Calculated properties

Fe₃NiSb₇As (space group Pm, monoclinic) by PET-OMat-S (machine-learned potential) => cell volume per atom 20.1 Å^3/atom
Sn2Sb2Se2Te3 (space group Cm) by DFT-PBEsol => cell volume per atom 30.6 Å^3/atom
Ga4PBi2Sb (space group I-42m) by PET-MAD-S 1.6 (machine-learned potential) => cell volume per atom 27.9 Å^3/atom
CoCu₂ (space group I4/mmm, tetragonal) by MEAM (force field) => cell volume per atom 11.7 Å^3/atom
zinc-blende CdSe (space group F-43m) by DFT-PBE => cell volume per atom 29.8 Å^3/atom [expt.: CdSe (P63mc): volume 28.05 Å³/atom (diffraction)]
Hg₄Se₃S (space group P4̄3m, cubic) by revPBE => cell volume per atom 30.9 Å^3/atom
HfZr (space group P-6m2) by PET-OMat-S (machine-learned potential) => cell volume per atom 22.9 Å^3/atom
SnGe₂Si₉ (space group Cm, monoclinic) by DFT-r2SCAN => cell volume per atom 21.6 Å^3/atom
rhombohedral LaAlO3 (space group R-3c) by DFT-PBEsol => cell volume per atom 10.8 Å^3/atom [expt.: volume 10.85 Å³/atom (diffraction)]
titanium trisulfide (space group P2₁/m, monoclinic) by PET-OMAD-S+D3(BJ) (machine-learned potential) => cell volume per atom 16.7 Å^3/atom [expt.: volume 18.12 Å³/atom (293 K, diffraction)]
AgSn₂ (space group I4/mmm, tetragonal) by DFT-PBE => cell volume per atom 24.9 Å^3/atom
Pb₂Ti₂O₅S (space group Amm2, orthorhombic) by PW91 => cell volume per atom 15.9 Å^3/atom